Computed values

DD-r2SCANH run on Er2Ti2O7 (Fd-3m) (remark: 4f levels left out) finished: difference between the lowest direct and fundamental band gaps (E_dir − E_g) in DD-r2SCANH = 0.00 eV
r2SCAN+rVV10 run on vanadium ditelluride (C2/m) finished: sliding barrier ΔE_slide = 3.58 meV Å⁻², interlayer slip barrier (harder-to-shear interface if there are two) = 3.58 meV Å⁻²
PBEsol run on Ta4C2N (R-3m) finished: K_0 = 298 GPa
r2SCAN run on La2MoO6 (I-42m) finished: volume = 16.6 Å³/atom [observed: volume 14.85 Å³/atom (diffraction)]
r2SCAN run on AgCuZnSiTe4 (I-4), (110) surface finished: surface energy γ = 0.44 J/m²
PBEsol run on gallium antimonate (Cmmm) finished: G = 99 GPa, Young's modulus (Y) = 253 GPa
r2SCAN run on LaMgCu2 (P6_3/mmc), (10-12) slab (remark: perhaps lowered by a distortion) finished: surface energy γ = 1.04 J/m²
r2SCAN run on MnFe5 (Amm2) finished: total magnetic moment per atom = 2.96 Bohr magnetons per atom
r2SCAN run on CuCd2InS4 (I-4) finished: formation energy = -0.72 eV/atom
r2SCAN run on UReB3 (P6_3/mmc) (remark: the magnetic order is undecided) finished: total magnetic moment per atom = 0.00 Bohr magnetons per atom
r2SCAN+rVV10 run on ThAu2 (P6/mmm), (10-11) surface finished: surface energy γ = 1.40 J/m²
r2SCAN run on Ti3Nb3Sn2 (R32), (10-11) surface (remark: on (10−11), next to Ti) finished: DFT-r2SCAN reaction barrier for H2O dissociation from the adsorbed molecular precursor = 0.24 eV, r²SCAN transition state energy for dissociative chemisorption of H2O = -0.659 eV
r2SCAN run on Hf4AlC2N (P63mc), (10-10) surface finished: surface energy γ = 1.90 J/m²
HSE06 run on CuCd2GaTe4 (I-42m) finished: calculated minimum direct energy gap = 1.34 eV
r2SCAN+rVV10 run on LaAl2Si2 (P-3m1) finished: volume = 21.6 Å³/atom
r2SCAN, against HSE06's band edges run on M-type lutetium tantalate (C2/c), Lu interstitial (Lu_i) finished: donor energy level below the bottom of the conduction band = 1.04 eV, acceptor level position above E_v = 5.12 eV, depth of the defect's deepest level from the nearer band edge = 1.74 eV
r2SCANh run on HgGaSbTe (R3m) finished: calculated minimum direct energy gap = 0.27 eV, ρ = 6.83 g/cm3, ΔE vs. competing phases = 9 meV atom⁻¹
r2SCAN+rVV10 run on MgSn3 (Pm-3m) finished: elongation of the crystal's equilibrium form = 1, flatness of the crystal's equilibrium form = 1, Wulff area fraction of the main facet family = 45 %, Wulff-averaged surface energy = 0.54 J/m², E_form (5 nm NP) = 0.151 eV/atom, Wulff crystal sphericity = 0.98
HSE06 run on Zr3SnO8 (P2) finished: calculated minimum direct energy gap = 5.35 eV, calculated E_g^SOC = 5.23 eV
r2SCAN run on Zr4Ti3 (P6_3/m), (10-11) slab finished: surface energy γ = 1.97 J/m²
r2SCAN run on CsPrS2 (R-3m) finished: ρ = 4.39 g/cm3, ΔE vs. competing phases = -151 meV atom⁻¹
HSE06 run on NaSr3NbO6 (R-3c) finished: calculated minimum direct energy gap = 4.95 eV, calculated E_g^SOC = 4.92 eV
HSE06 run on orthorhombic arsenic pentoxide finished: calculated minimum direct energy gap = 3.77 eV, calculated E_g^SOC = 3.77 eV
r2SCAN run on CuAu-I ordered InGaAs2 (P-4m2) finished: formation energy = -0.40 eV/atom
r2SCAN+rVV10 run on Li4Pd2Sn (R-3m) finished: ρ = 5.48 g/cm3, ΔE vs. competing phases = 47 meV atom⁻¹, atomisation energy per atom = 3.11 eV/atom, electronic DOS g(E_F) = 0.32 per eV per atom
r2SCAN+rVV10 run on Li2Ac2Sn3 (Cmcm) finished: volume = 27.8 Å³/atom
r2SCAN run on CeFeGe3 (I4mm), neutral Fe-site vacancy (V_Fe), iron chemical potential at its upper limit finished: formation energy E_f = 0.89 eV
band alignment in G0W0 (on r2SCAN's bands) run on Na2HfSi2O7 (P-1), (1-10) slab, atoms: as cut finished: G₀W₀ ionisation potential (IP) = 9.86 eV, EA (G0W0) = 1.94 eV
r2SCAN run on HgCd3Pb2 (R-3m), (01-12) slab finished: surface energy γ = 0.34 J/m²
r2SCAN run on MnCu4In (P6_3mc), (11-20) slab finished: surface energy γ = 1.49 J/m²
r2SCAN run on Ti3SnN2 (P63/mmc) finished: surface energy of the easiest face's energetically favored termination at the upper limit of the N chemical potential = 1.36 J/m²
r2SCAN run on Pd2Cu5 (C2/c), (201) slab finished: electron work function = 4.85 eV